First-principles data

compound, space group, system, observed, method, remark, volume [Å³ per atom]
Mg4Pt2GaSi, P-6m2, -, -, HISS, -, 17.1
intermetallic FeCo₂In₄, I4/mmm, -, -, hybrid DFT (HSE06), doubtful: the cell isn't fully relaxed, 19.3
Ni2PdCu3P6, R-3, -, -, PET-OMat-S (machine-learned potential), -, 14.1
copper aluminum indium selenide Cu₂AlInSe₄, I4̄, -, -, DFT (r2SCAN), -, 23.1
intermetallic YPd₂Al, P6₃/mmc, at 6 GPa, -, hybrid DFT (HSE06), -, 17.9
CdTaN2, I41/amd, -, -, optB86b-vdW, -, 12.0
Cs5F4I, C2/m, -, -, DFT-PBEsol, -, 33.2
fluorite-type nickel disilicide, -, +3% uniaxial strain along [110], unstrained NiSi2 (Fm-3m): volume = 13.17 Å³/atom (diffraction), MACE-MPA-0 (machine-learned potential), -, 13.6
SbGa₃N₃As, Cm, -, -, hybrid DFT (HSE06), -, 15.1
lutetium cobalt germanide LuCo₂Ge₂, I4/mmm, -, -, DFT (r2SCAN), -, 15.0
intermetallic CaLaAgGa, F4̄3m, -, -, DFT-PBEsol, -, 25.1
TiNb₃Co₄Ni₂Al₂, Cm, -, -, DFT (r2SCAN), -, 13.1